Calculated properties

Hf$_{3}$Se$_{4}$Te$_{2}$ (P$\bar{3}$m1, no. 164) was studied in rev-vdW-DF2, where its mass per unit volume equals 7.692 g/cm³, its average nearest-neighbor distance ⟨d$_{NN}$⟩ equals 2.719 Å, its cell length a equals 3.795 Å, its lattice constant c equals 19.16 Å and its average distance from the Hf site to its 6 nearest neighbors equals 2.745 Å.
Within r²SCAN, Al$_{7}$Ge$_{2}$Si$_{7}$ (P3m1, no. 156) is found to have a mass per unit volume of 2.468 g/cm³, an average nearest-neighbor distance ⟨d$_{NN}$⟩ of 2.416 Å, a cell length a of 3.770 Å, a lattice constant c of 29.01 Å and an average distance from the Al site to its 4 nearest neighbors of 2.596 Å.
Within PBE, scandium aluminate (Cm, no. 8) is found to have a mass per unit volume of 3.604 g/cm³, an average nearest-neighbor distance ⟨d$_{NN}$⟩ of 1.903 Å, a cell length a of 11.86 Å, a lattice constant b of 3.058 Å, a lattice constant c of 6.372 Å and a ∠(a, c) of the conventional cell of 107.0 degrees. Measurements on ScAlO3 (perovskite, Pnma) find a density of 4.28 g/cm³.
Within PBEsol, PdCo$_{2}$Fe$_{3}$ (P4/mmm, no. 123) is found to have a mass per unit volume of 9.239 g/cm³, an average nearest-neighbor distance ⟨d$_{NN}$⟩ of 2.454 Å, a cell length a of 2.720 Å, a lattice constant c of 9.517 Å and an average distance from the Pd site to its 14 nearest neighbors of 2.767 Å.
Within PBEsol, GaAlP2 (Cm) is found to have a mass per unit volume of 3.247 g/cm³, an average nearest-neighbor distance ⟨d$_{NN}$⟩ of 2.360 Å, a cell length a of 12.79 Å, a lattice constant b of 3.858 Å, a lattice constant c of 10.91 Å and a ∠(a, c) of the conventional cell of 115.2 degrees.
Within PBE, PbSiCSn (P3m1, no. 156) is found to have a mass per unit volume of 7.577 g/cm³, an average nearest-neighbor distance ⟨d$_{NN}$⟩ of 2.408 Å, a cell length a of 3.205 Å, a lattice constant c of 18.03 Å and a mean first-shell distance ⟨R⟩ for the Pb site of 3.365 Å.
Within PBEsol, TiTaO4 (P-4m2) is found to have a mass per unit volume of 8.053 g/cm³, an average nearest-neighbor distance ⟨d$_{NN}$⟩ of 1.976 Å, a cell length a of 3.459 Å, a lattice constant c of 5.047 Å and an average distance from the Ti site to its 4 nearest neighbors of 1.987 Å.
Within PBE, Bi$_{4}$GaIn$_{3}$ (Cm, no. 8) is found to have a mass per unit volume of 6.740 g/cm³, an average nearest-neighbor distance ⟨d$_{NN}$⟩ of 2.882 Å, a cell length a of 15.80 Å, a lattice constant b of 4.779 Å, a lattice constant c of 8.284 Å and a ∠(a, c) of the conventional cell of 99.93 degrees.
AlScN$_{2}$ (P4/mmm, no. 123) was studied in LDA, where its mass per unit volume equals 4.265 g/cm³, its average nearest-neighbor distance ⟨d$_{NN}$⟩ equals 2.131 Å, its cell length a equals 3.014 Å, its lattice constant c equals 4.283 Å and its average distance from the Al site to its 6 nearest neighbors equals 2.135 Å.
Within LDA, CoNiC2 (P4/mmm) is found to have a mass per unit volume of 7.883 g/cm³, an average nearest-neighbor distance ⟨d$_{NN}$⟩ of 2.120 Å, a cell length a of 2.455 Å, a lattice constant c of 4.953 Å and an average distance from the C site to its 14 nearest neighbors of 2.274 Å.
Within PBEsol, Zn$_{3}$Ba$_{2}$As$_{2}$O$_{2}$ (I4/mmm, no. 139) is found to have a mass per unit volume of 6.487 g/cm³, an average nearest-neighbor distance ⟨d$_{NN}$⟩ of 2.426 Å and a cell length a of 4.143 Å. In experiments on Zn3Ba2As2O2 (I4/mmm), a = 4.22 Å.
Within PBE, InScN2 (I-42d) is found to have a mass per unit volume of 5.080 g/cm³, an average nearest-neighbor distance ⟨d$_{NN}$⟩ of 2.132 Å, a cell length a of 4.957 Å, a lattice constant c of 9.991 Å and an average distance from the Sc site to its 4 nearest neighbors of 2.111 Å.
2H delafossite AlAuO$_{2}$ was studied in PBEsol, where its mass per unit volume equals 9.601 g/cm³, its average nearest-neighbor distance ⟨d$_{NN}$⟩ equals 1.966 Å, its cell length a equals 2.898 Å, its lattice constant c equals 12.18 Å and its average distance from the Au site to its 2 nearest neighbors equals 2.097 Å.
Within PBEsol, B2 ruthenium aluminide (+1.6% uniaxial strain along [001]) is found to have a mass per unit volume of 8.020 g/cm³, an average nearest-neighbor distance ⟨d$_{NN}$⟩ of 2.583 Å, a min. Al–1NN distance of 2.583 Å, a distance from Al to its farthest first-shell neighbor of 2.583 Å and an average strain perpendicular to the loading direction of -0.489 %. When unstrained RuAl (CsCl type (B2), Pm-3m) is measured, the density is 7.87 g/cm³ (theoretical density).
Within r²SCAN, InB$_{2}$Sb$_{3}$ (P3m1, no. 156) (at 1.5 GPa) is found to have a mass per unit volume of 6.074 g/cm³, an average nearest-neighbor distance ⟨d$_{NN}$⟩ of 2.362 Å and an average distance from the B site to its 4 nearest neighbors of 2.230 Å.
Within PBEsol, MgIn2GeO6 (R3) is found to have a mass per unit volume of 6.345 g/cm³, an average nearest-neighbor distance ⟨d$_{NN}$⟩ of 1.972 Å, a cell length a of 5.260 Å, a lattice constant c of 13.84 Å and an average distance from the Mg site to its 3 nearest neighbors of 2.026 Å.
SnSeTe (P3m1, no. 156) was studied in PBE+D3(BJ), where its mass per unit volume equals 6.638 g/cm³, its average nearest-neighbor distance ⟨d$_{NN}$⟩ equals 2.897 Å, its cell length a equals 4.129 Å, its lattice constant c equals 5.511 Å and its average distance from the Sn site to its 6 nearest neighbors equals 2.917 Å.
GaInN$_{2}$ (R3m, no. 160) was studied in PBE, where its mass per unit volume equals 6.343 g/cm³, its average nearest-neighbor distance ⟨d$_{NN}$⟩ equals 2.017 Å, its cell length a equals 3.394 Å, its lattice constant c equals 16.73 Å and its mean first-shell distance ⟨R⟩ for the Ga site equals 1.942 Å.
HAuO$_{2}$ (Pnma, no. 62) (at 10 GPa) was studied in r²SCAN, where its mass per unit volume equals 9.680 g/cm³, its average nearest-neighbor distance ⟨d$_{NN}$⟩ equals 1.373 Å and its minimum Au–neighbor distance d$_{min}$ equals 1.994 Å.
cubic NbBaO$_{3}$ was studied in PBEsol, where its mass per unit volume equals 6.793 g/cm³, its average nearest-neighbor distance ⟨d$_{NN}$⟩ equals 2.210 Å, its cell length a equals 4.082 Å and its average distance from the Ba site to its 12 nearest neighbors equals 2.886 Å. In experiments on NbBaO3 (Pm-3m), a = 4.093 Å (perovskite, second of two samples, powder diffraction).
Within r²SCAN, ZrHfH$_{4}$ (Imma, no. 74) (remark: doubtful: the cells may differ in a second way, such as a distortion that only some of them made, so their differences needn't come from the stated change) is found to have a mass per unit volume of 8.509 g/cm³, a cell length a of 6.453 Å, a lattice constant b of 10.25 Å and a lattice constant c of 6.460 Å.
Within PBE, cubic perovskite PbMoO3 (Pm-3m) is found to have a mass per unit volume of 8.995 g/cm³, an average nearest-neighbor distance ⟨d$_{NN}$⟩ of 2.175 Å, a cell length a of 4.017 Å and an average distance from the Mo site to its 6 nearest neighbors of 2.009 Å. Experimentally, it has a = 3.999 Å (neutron powder diffraction at room temperature).
Ta$_{2}$Zr$_{3}$Si$_{3}$ (P6$_{3}$/mcm, no. 193) was studied in r²SCAN, where its mass per unit volume equals 8.386 g/cm³, its average nearest-neighbor distance ⟨d$_{NN}$⟩ equals 2.707 Å, its cell length a equals 7.822 Å, its lattice constant c equals 5.379 Å and its average distance from the Ta site to its 8 nearest neighbors equals 2.737 Å.
AlGaSb$_{2}$ (P$\bar{4}$m2, no. 115) was studied in LDA, where its mass per unit volume equals 4.986 g/cm³, its average nearest-neighbor distance ⟨d$_{NN}$⟩ equals 2.636 Å, its cell length a equals 4.312 Å, its lattice constant c equals 6.093 Å and its average distance from the Sb site to its 4 nearest neighbors equals 2.640 Å.